Calculations on C9H9NO2 in P-1 (-2.4% biaxial strain in the (001) plane) with HSE06+D3 yield a volume of 8.8 Å³ per atom. Measurements on unstrained C9H9NO2 (P-1) find a volume of 9.22 Å³/atom (150 K, diffraction).